According to optB88-vdW, Cu<sub>3</sub>BiSe<sub>4</sub> (I-42m, #121) has an electronic DOS in a window of about ±0.4 eV centered on the Fermi energy of 0.587 states/eV per atom.
According to MS-B86bl, In3Ga2N4As (R3m) (+1.5% uniaxial strain along [0001]) has an electronic DOS in a window of about ±0.2 eV centered on the Fermi energy of 0.040 states/eV per atom.
According to hybrid DFT (HSE06), HfAgGa (P-6m2) has an electronic DOS in a window of about ±0.4 eV centered on the Fermi energy of 0.403 states/eV per atom, a Voigt–Reuss–Hill shear modulus of 67.84 GPa, a VRH Young's modulus of 171.9 GPa, an elastic stiffness constant C<sub>11</sub> of 222.8 GPa, an elastic stiffness constant C<sub>12</sub> of 84.69 GPa and an elastic stiffness constant C<sub>13</sub> of 73.26 GPa.
At the DFT (LDA) level, WPtRh (P4/nmm, #129) (on the lattice of WPtCu) shows an electronic DOS in a window of about ±0.2 eV centered on the Fermi energy of 1.187 states/eV per atom.
According to DFT-PBEsol, PbAg2Se2 (P-3m1) (remark: doubtful: the gap is so narrow that the bands may be crossed or inverted) has a calculated E<sub>gap</sub> of 0.11 eV.
According to SevenNet-0+D3(BJ) (machine-learned potential), KMgPCl<sub>6</sub> (P312, #149) (+1.2% biaxial strain in the (10-10) plane) has an average volume per atom of 28.6 Å³/atom.
At the SOGGA level, MgPd2Ga (P4/mmm) (remark: without LO-TO splitting) shows a highest phonon wavenumber at q = 0 (without LO–TO splitting) of 302 cm^-1.
According to HISS+SOC, Hf<sub>2</sub>Ge (I4/mcm, #140) (+4.5% uniaxial strain along [100]) has an average volume per atom of 19.6 Å³/atom.
According to DFT-PBEsol, ordered In<sub>0.5</sub>Al<sub>0.5</sub>P<sub>0.25</sub>As<sub>0.75</sub> (R3m, #160) has a lowest optical phonon frequency at Γ (imaginary shown as negative) of 36.40 cm^-1, a Tr(κ<sub>L</sub>)/3 at 300 K of 13.01 W/m-K, a lattice thermal conductivity perpendicular to the c axis at 300 K of 15.63 W/m-K and an orientation-averaged phonon thermal conductivity at 300 K for isotopically pure material of 13.02 W/m-K.
According to DFT (r2SCAN), lanthanum tungsten nitride (P2<sub>1</sub>/m, #11) has a calculated minimum direct band gap of 2.162 eV. As measured, LaWN3 (R3c) has a smallest direct gap of 2.2 eV (powder).
At the PET-OMat-S (machine-learned potential) level, PbGeSiN<sub>4</sub> (Imma, #74) shows an average volume per atom of 11.4 Å³/atom.
At the TM level, Ga3BP4 (P-4m2) shows an average volume per atom of 17.7 Å³/atom.
According to DFT-PBEsol, zinc-blende ZnS (F-43m) (+1% biaxial strain in the (110) plane) has a strain-induced change in total energy of 1.229 meV per atom and a mean in-plane stress σ<sub>∥</sub> (positive = tensile) of 1.444 GPa.
At the N12 level, ordered Mg<sub>0.5</sub>Cd<sub>0.25</sub>Zn<sub>0.25</sub>O (R-3m, #166) shows a calculated minimum direct band gap of 2.049 eV.
At the DFT (r2SCAN) level, delta-titanium nitride (+2% biaxial strain in the (111) plane) shows an average volume per atom of 9.7 Å³/atom. Measurements on unstrained TiN (Fm-3m) find a volume of 9.51 Å³/atom (diffraction).
At the DFT (LDA) level, Mg<sub>3</sub>Zn<sub>3</sub>S<sub>5</sub>Se (P3m1, #156) (remark: doubtful: it includes the strain energy of another functional's geometry) shows a formation energy of -1.12 eV atom⁻¹.
According to hybrid DFT (HSE06), Sc2AuIn (P4/mmm) (at 2 GPa) has a calculated E<sub>gap</sub> of 0.00 eV.
At the DFT (r2SCAN) level, CsKPbF<sub>6</sub> (P3m1, #156) (-1% biaxial strain in the (0001) plane) shows a low-frequency dielectric constant of 13.6.
According to DFT (r2SCAN), Ba<sub>2</sub>La<sub>4</sub>SO<sub>7</sub> (R3m, #160) (+4.5% biaxial strain in the (0001) plane, other dimensions held) has a strain-induced change in total energy of 46.60 meV per atom and a mean in-plane stress σ<sub>∥</sub> (positive = tensile) of 6.874 GPa.
At the DFT-PBEsol level, SrCu4P2 (R-3m) shows a lowest optical phonon frequency at Γ (imaginary shown as negative) of 83.91 cm^-1.
According to hybrid DFT (HSE06), PdCu<sub>2</sub>Sn<sub>4</sub> (R-3m, #166) (remark: without LO-TO splitting) has a highest phonon wavenumber at q = 0 (without LO–TO splitting) of 193 cm^-1.
At the HSE06+D3 level, nitrogen (P6<sub>3</sub>/mmc, #194) (at 0.5 GPa) (remark: without LO-TO splitting) shows a highest phonon wavenumber at q = 0 (without LO–TO splitting) of 2559 cm^-1. Experimentally, N2 (Pa-3) at ambient pressure has a highest zone-centre phonon of 2328 cm⁻¹ (Raman).
At the PET-MAD-S 1.6 (machine-learned potential) level, SrN6 (Fddd) (at 2.5 GPa) shows an average volume per atom of 14.1 Å³/atom.
According to DFT (r2SCAN), tetragonal PbTiO3 (P4mm) has a calculated E<sub>gap</sub> of 2.12 eV.